DFT results

According to SevenNet-l3i5 (machine-learned potential), TiHfPb2O6 (P4mm, no. 99) has a formation energy of -2.44 eV per atom.
At the HSE06@PBE level, Sn2PbSiO8 (I-4m2) shows a calculated smallest direct gap of 1.854 eV.
According to DFT-PBEsol, a two-dimensional (2D) nanosheet of Ge4P2BrCl (uniaxially strained in-plane by +1.5%, normal to a shortest lattice vector) has a transverse strain in the plane of -0.214 %.
According to DFT-HSE06, Al2GaN3 (P63mc, no. 186) (strained +3.6% in shear between [1-100] and [0001]) has a calculated band gap of 4.28 eV. In experiments on Al2GaN3 (alloy, P63mc), the band gap is 4.87 eV (film, optical transmittance and reflectance).
At the DFT-r2SCAN level, Ti3HfN4 (C2/m, no. 12) ((100) biaxial strain, ε∥ = -3%, ε⊥ = 0) (remark: doubtful) shows an energy relative to the unstrained cell of 41.22 meV/atom.
At the DFT (LDA) level, Ga2CdS4 (Fd-3m, no. 227) shows a bulk modulus of 87 GPa.
At the SevenNet-l3i5 (machine-learned potential) level, BiKS2 (R-3m, no. 166) (remark: without LO-TO splitting) shows a highest zone-center phonon frequency of 232 cm⁻¹.
At the DFT-PBEsol level, hexagonal La2O3 (P-3m1, no. 164) ((0001) in-plane biaxial strain of -2.4%) shows a lowest optical phonon at the zone centre (negative if imaginary) of 103.1 cm⁻¹.
According to DFT-PBE, ReTiS2Se2 (P-6m2, no. 187) ((0001) in-plane biaxial strain of -2.25%) has a density of states within about 0.2 eV of the Fermi level of 0.825 states/eV per atom.
According to DFT-PBEsol, Tl2Ba (P63/mmc, no. 194) ((0001) in-plane biaxial strain of +1.5%) has an energy relative to the unstrained cell of 3.436 meV/atom and a mean in-plane stress, positive in tension of 1.199 GPa.
At the DFT-PBEsol level, Zn2Mg3O5 (C2/m, no. 12) (uniaxial strain ∥ [001]: +3%) shows a mean electron effective mass of 0.28 electron masses.
At the rSCAN level, Ag3SBr (R3, no. 146) (keeping the Ag3SI lattice) (remark: doubtful) shows a hole mass (harmonic mean over directions) of 1.843 m_e.